Computed values

Compound & Space group & Case & expt. & Theory & Remark & Average volume per atom [Å³/atom] \\
\hline
tetragonal MnCs$_{2}$Br$_{4}$ & I4/mmm, No. 139 & - & MnCs2Br4 (Pnma): volume 38.27 Å³/atom (diffraction) & r2SCAN+rVV10 & not the ground state & 36.0 \\
Pt3SnSb2 & Cmcm & - & - & SOGGA11 & - & 20.6 \\
monoclinic ordered Hf$_{0.5}$Zr$_{0.25}$Ti$_{0.25}$Se$_{2}$ & P2, No. 3 & +1.6% biaxial strain in the (100) plane & - & rev-vdW-DF2 & - & 24.6 \\
orthorhombic NbV & Pmm2, No. 25 & - & - & HISS & doubtful: it relaxed to a cell whose proportions differ from the given one's by over 8% & 15.6 \\
cubic CdLiRb$_{2}$F$_{6}$ & Fm$\bar{3}$m, No. 225 & +0.5% biaxial strain in the (001) plane & - & optB88-vdW & - & 15.3 \\
hexagonal TaTi$_{2}$C & P6$_{3}$/mmc, No. 194 & - & - & OFR2 & - & 14.1 \\
rhombohedral Al$_{5}$Ga$_{2}$P$_{7}$ & R3m, No. 160 & - & - & PET-OMat-S (machine-learned potential) & - & 20.9 \\
UReB3 & P63/mmc & +2.4% uniaxial strain along [11-20] & unstrained UReB3 (P63/mmc): volume 11.40 Å³/atom (diffraction) & r²SCAN & - & 11.5 \\
triclinic AlPdAg$_{5}$ & P1, No. 1 & at 16 GPa & - & r²SCAN & - & 14.9 \\
BaSrCu2Si2 & P-6m2 & - & - & GGA-PBEsol & - & 23.0 \\
NaTaO3 & Cmmm & - & NaTaO3 (Pnma): volume 12.54 Å³/atom (diffraction) & HSE & - & 12.8 \\
orthorhombic SnBa$_{2}$As$_{2}$ & Immm, No. 71 & - & - & MACE-MPA-0 (machine-learned potential) & - & 31.5 \\
monoclinic SnS & P2$_{1}$/m, No. 11 & - & SnS (Pnma): volume 24.19 Å³/atom (diffraction) & rev-vdW-DF2 & - & 24.4 \\
triclinic CaGe$_{2}$O$_{5}$ & P$\bar{1}$, No. 2 & at 6 GPa & CaGe2O5 (P-1) at ambient pressure: volume 11.35 Å³/atom (diffraction) & HSE & - & 10.9 \\
monoclinic Bi$_{2}$NaS$_{3}$F & P2$_{1}$/m, No. 11 & - & - & PBEsol+D3 & - & 21.7 \\
monoclinic NiFeZr$_{4}$As$_{2}$ & Pm, No. 6 & - & - & GGA-PBEsol & - & 17.2 \\
monoclinic WSrBa$_{2}$O$_{6}$ & C2/m, No. 12 & +1.5% biaxial strain in the (010) plane & - & HSE & - & 16.1 \\
hexagonal NiCaPH & P6$_{3}$mc, No. 186 & - & - & GGA-PBEsol & - & 14.5 \\
trigonal SnTi$_{4}$S$_{7}$Se$_{3}$ & P3m1, No. 156 & - & - & r2SCAN+D3(BJ) & - & 20.8 \\
Ba3SrNb2O9 & P-3m1 & +1.2% uniaxial strain along [11-20] & unstrained Ba3SrNb2O9 (P63/mmc): volume 16.33 Å³/atom (diffraction) & MACE-MPA-0 (machine-learned potential) & - & 16.5 \\
RuIn3 & P42/mnm & -0.5% uniaxial strain along [100] & - & HSE & - & 22.3 \\
hexagonal Fe$_{6}$MnGe$_{6}$ & P6/mmm, No. 191 & +2% uniaxial strain along [11-20] & - & SevenNet-l3i5 (machine-learned potential) & - & 13.6 \\
monoclinic Mg$_{3}$Sc$_{2}$Ge & Pm, No. 6 & - & - & r²SCAN & - & 21.0 \\
hexagonal In$_{3}$PtPd$_{2}$Ti$_{3}$ & P$\bar{6}$2m, No. 189 & +1.2% uniaxial strain along [0001] & - & r²SCAN & - & 17.7 \\